orthorhombic ordered Cs0.5Rb0.5Bi (P212121)
functional: r2SCAN meta-GGA
bulk modulus: 10 GPa

HfTiO4 (P2/c)
functional: r2SCAN meta-GGA
bulk modulus: 200 GPa
experiment: HfTiO4 (columbite-type (alpha-PbO2), disordered cations, Pbcn): bulk modulus = 147 GPa (ceramic, 300 K, high-pressure x-ray diffraction)

monoclinic LiO (C2/m)
functional: r2SCAN meta-GGA
bulk modulus: 64 GPa
experiment: LiO (P63/mmc): bulk modulus = 94.77 GPa (powder, synchrotron XRD in a diamond anvil cell to 57 GPa)

orthorhombic ordered Cd0.5Zn0.5Sb (Pca21)
functional: r2SCAN meta-GGA
bulk modulus: 51 GPa

Cs2MgGeTe4 (C2)
functional: r2SCAN+rVV10
bulk modulus: 13 GPa

Pd2Cu3 (P4/m)
functional: r2SCAN meta-GGA
bulk modulus: 172 GPa

cubic Ba2HgTeO6 (Fm-3m)
functional: r2SCAN+rVV10
bulk modulus: 126 GPa

tetragonal HfPd2Ag3 (P4/mmm)
functional: r2SCAN meta-GGA
bulk modulus: 138 GPa